Computed values

Pb2TiO6 in C2/c, No. 15 | r2SCAN+rVV10 | net magnetic moment 0.00 μB per atom
Mn2FeOs in P4/mmm | DFT (r2SCAN) | net magnetic moment 0.76 μB per atom
Mo2Si2O7 in C2/m, No. 12 | r2SCAN+U | density 4.61 g/cm³ | energy above competing phases 24 meV/atom
Au3SeF in Pmma, No. 51 | r2SCAN+rVV10 | calculated least direct gap 1.37 eV
hexagonal GST225 | r2SCAN+D4 | density 6.30 g/cm³ | energy above competing phases 24 meV/atom [measured: density 6.441 g/cm³ (trigonal, X-ray density)]
Mn2BiAs in Pnma, No. 62 | DFT (r2SCAN) | self-consistent anisotropy field in r2SCAN 5.5 T | self-consistent magnetic hardness κ in r2SCAN 1.60 | self-consistent bound on the energy product in r2SCAN 233 kJ/m³ | magnetisation μ0M in r2SCAN 1.08 T
Fe3MoO6 in P-1, No. 2 | r2SCAN+U | calculated least direct gap 1.49 eV
antimony(III) oxide fluoride (SbOF) in P21/m, No. 11 | r2SCAN+rVV10 | volume 16.9 Å³ per atom [measured: SbOF (Pnma): volume 16.62 Å³/atom (diffraction)]
In2WN4 in I-4, No. 82 | DFT (r2SCAN) | calculated least direct gap 2.02 eV
AlHTe in C2/m | r2SCAN+rVV10 | net magnetic moment 0.00 μB per atom
ZnTi2Te4 in Fd-3m, No. 227 | DFT (r2SCAN) | shear modulus 23 GPa | Young's modulus 61 GPa
Cu6ZnSn in P4/mmm, No. 123 | DFT (r2SCAN) | calculated band gap 0.00 eV
Ga3Se4 in P2/c, No. 13 | r2SCAN+rVV10 | formation energy -0.66 eV per atom
YIF8 in P1, No. 1 | r2SCAN+rVV10 | volume 19.1 Å³ per atom
Co3Rh4Pt in R-3m, No. 166 | DFT (r2SCAN) | volume 13.2 Å³ per atom
SrPdF6 in R-3, No. 148 | the RPA on formation and cohesion (on r2SCAN's orbitals) | formation energy by the RPA -2.41 eV per atom | cohesive energy by the RPA 3.59 eV per atom